Calculated properties

In experiments on ZrRuSi (Fe2P type, P-62m), the band gap is 0 eV (a metal, no gap). According to LDA, ZrRuSi (Pnma) has a calculated band-gap energy of 0.00 eV. As measured, ZrO2 (P21/c) has a band gap of 5.5 eV. According to PBEsol, monoclinic ZrO2 (P21/c) has a calculated band-gap energy of 3.57 eV. According to DD-r2SCANH, BeAg2GeS4 (I-4) has a calculated band-gap energy of 2.97 eV. According to PBEsol+DMFT, WRuIr$_{2}$ (I4/mmm) has a calculated band-gap energy of 0.00 eV. At the HSE06 level, Zr$_{4}$Fe$_{2}$Pt$_{2}$Bi$_{3}$Sb (C2) shows a calculated band-gap energy of 1.43 eV. When unstrained Ti2CGe (P63/mmc) is measured, the band gap is 0 eV (a metal, no gap). At the r²SCAN level, Ti$_{2}$CGe MAX phase (P6$_{3}$/mmc) ((10$\bar{1}$0)-plane biaxial strain: +1.5%) shows a calculated band-gap energy of 0.00 eV. According to MS-PBEl, CaZnP (C2/m) has a calculated band-gap energy of 0.99 eV. According to rev-vdW-DF2, Zr$_{4}$RuPd (P4/mmm) has a calculated band-gap energy of 0.00 eV. According to HSE03, Mg2SSe (R-3m) has a calculated band-gap energy of 2.67 eV. At the CAM-B3LYP+SOC level, Al$_{3}$GaSb$_{2}$Bi$_{2}$ (Fmm2) shows a calculated band-gap energy of 2.39 eV. At the GW (G0W0 from PBE) level, Mg$_{4}$SeTe$_{3}$ (I$\bar{4}$2m) (+1.6% biaxial strain in (001), no Poisson relaxation) shows a calculated band-gap energy of 3.38 eV. According to v2-sregTM, Cd$_{3}$Al$_{2}$Se$_{6}$ (R3) has a calculated band-gap energy of 1.79 eV. According to r²SCAN, BaCu3O4 (Cmmm) has a calculated band-gap energy of 0.48 eV. According to r2SCAN+D3(BJ)-ATM, LaAlGa$_{2}$O$_{6}$ (R$\bar{3}$) has a calculated band-gap energy of 4.42 eV. Measurements on unstrained WS2 (3R, R3m) find an optical gap of 2.07 eV. According to GFN1-xTB (tight binding), 3R-WS$_{2}$ (R3m) (+1.2% uniaxial strain parallel to [11$\bar{2}$0]) (remark: doubtful: it relaxed to a cell whose proportions differ from the given one's by over 8%) has a calculated band-gap energy of 1.71 eV. In the lab, AgGaS2 (I-42d) shows a band gap of 2.64 eV (300 K, direct, absorption). At the PBEsol level, AgGaS$_{2}$ (R$\bar{3}$m) shows a calculated band-gap energy of 0.76 eV.